Simulation summary

Calculations on SrPbP (strontium lead phosphide) (P-6m2, #187) with AM05 yield a formation enthalpy of -0.42 eV/atom. With PBE, we obtain for MoRuN2 (molybdenum ruthenium nitride) (Cmc2_1, #36) (+2% biaxial strain in the (001) plane) a unit cell dimension a of 5.803 angstrom, a b of 9.950 angstrom, a c-axis length of 5.679 angstrom, a density of 9.117 g/cm3, an average nearest-neighbor distance ⟨dNN⟩ of 2.060 angstrom and a shortest Mo–neighbor distance in the first coordination shell of 2.059 angstrom. Calculations on ClNRb4 (C2/m, #12) (-3.6% biaxial strain in the (001) plane) with PBEsol yield an average volume per atom of 43.1 Å^3/atom. With PBE+D4, we obtain for ordered BaAl2As0.5P1.5 (P2_1, #4) an electron effective mass of 0.49 m0. With PBEsol, we obtain for Fe2Co3Ni3 (P4mm) a mean density of states in a window of roughly ±0.2 eV centred on EF of 0.812 states/eV per atom, a spin polarization near the Fermi level of -52.71 % and a maximum site-projected spin moment of 2.689 Bohr magnetons. With PBEsol, we obtain for RuCoNi2Al4 (Pmmm) a magnetic moment per atom of 0.02 μB per atom. With HSE06, we obtain for NaMnAs (sodium manganese arsenide) (P4/nmm, #129) (+2.4% biaxial strain in the (110) plane) a calculated minimum direct band gap of 1.741 eV and a maximum site-projected spin moment of 4.123 Bohr magnetons. In experiments on unstrained NaMnAs (tetragonal Cu2Sb-type, P4/nmm), the ordered moment is 4 μB (powder, for Mn, neutron diffraction). Calculations on Cu (copper) with PBEsol yield a bulk modulus K of 170 GPa. Experimentally, it has a bulk modulus of 133 GPa (fcc). With WC, we obtain for ZrSiC2 (P63mc) an electron effective mass of 0.45 m0. With MACE-MPA-0 (machine-learned potential), we obtain for YNbO4 (yttrium niobate) (P-4m2, #115) (at 1.5 GPa) an average volume per atom of 11.7 Å^3/atom. Measurements on YNbO4 (C2/c) at ambient pressure find a volume of 12.36 Å³/atom (diffraction). Calculations on AsCaISr (Pmm2, #25) (+0.5% biaxial strain in the (001) plane) with PET-OMat-S+D3(BJ) (machine-learned potential) yield an average volume per atom of 43.5 Å^3/atom. With PET-OMAD-S (machine-learned potential), we obtain for TiGaAl (I41md) a Voigt–Reuss–Hill shear modulus of 66.42 GPa, a Young's modulus (Voigt–Reuss–Hill average) of 163.5 GPa, an elastic stiffness constant C11 of 175.1 GPa, an elastic stiffness constant C12 of 71.92 GPa, an elastic stiffness constant C13 of 57.05 GPa and an elastic stiffness constant C33 of 188.3 GPa. With PBEsol, we obtain for ordered KCl0.5Br0.5 (P4/mmm, #123) (on the lattice of Tl2ClBr) a calculated minimum direct band gap of 3.980 eV. With PBE, we obtain for the Fe-Pt-Ni compound Fe6PtNi5 (P4/mmm, #123) a unit cell dimension a of 2.573 angstrom, a c-axis length of 21.46 angstrom, a density of 9.631 g/cm3, an average nearest-neighbor distance ⟨dNN⟩ of 2.527 angstrom, a shortest Ni–neighbor distance in the first coordination shell of 2.521 angstrom and a distance from Ni to its farthest first-shell neighbor of 2.573 angstrom. With PBEsol, we obtain for GaN (gallium nitride) (Fm-3m, #225) (on the lattice of ScN) a mean density of states in a window of roughly ±0.2 eV centred on EF of 0.233 states/eV per atom and an average vF of 3.004 10⁵ m/s. With r2SCAN, we obtain for VTaO4 (vanadium tantalum oxide) (Cmc2_1, #36) (at 10 GPa) an average volume per atom of 11.3 Å^3/atom. With HSE06, we obtain for ordered Cd0.75Zn0.25Se (P3m1, #156) (+4.5% uniaxial strain along [11-20]) a calculated minimum direct band gap of 1.615 eV. Calculations on La2Ti2O7 (Cmc21) (-1.5% biaxial strain in the (010) plane) with PBEsol yield a distance from La to its farthest first-shell neighbor of 3.029 angstrom and a strain perpendicular to the (010) plane of 1.195 %. With PBEsol, we obtain for Co2TlSe2 (cobalt thallium selenide) (I4/mmm, #139) an average volume per atom of 18.8 Å^3/atom. In the lab, Co2TlSe2 (I4/mmm) shows a volume of 19.73 Å³/atom (diffraction). Calculations on Nb2RuPt (P4/mmm) with rev-vdW-DF2 (remark: doubtful) yield a mean density of states in a window of roughly ±0.2 eV centred on EF of 0.784 states/eV per atom. Calculations on AsCNb2 MAX phase (-1.2% biaxial strain in the (0001) plane) with r2SCAN+rVV10 yield a mean density of states in a window of roughly ±0.2 eV centred on EF of 0.353 states/eV per atom. With HSE06@PBE, we obtain for In4GaAlP6 (Pm) (+3% uniaxial strain along [100], other dimensions held) a calculated minimum direct band gap of 1.280 eV. With PBEsol, we obtain for O6Si2SrZn (C2/c, #15) an electron effective mass of 0.39 m0. Calculations on Y2ZnO4 (R3m) with revPBE yield a harmonic mean of the directional hole effective masses of 2.617 m0.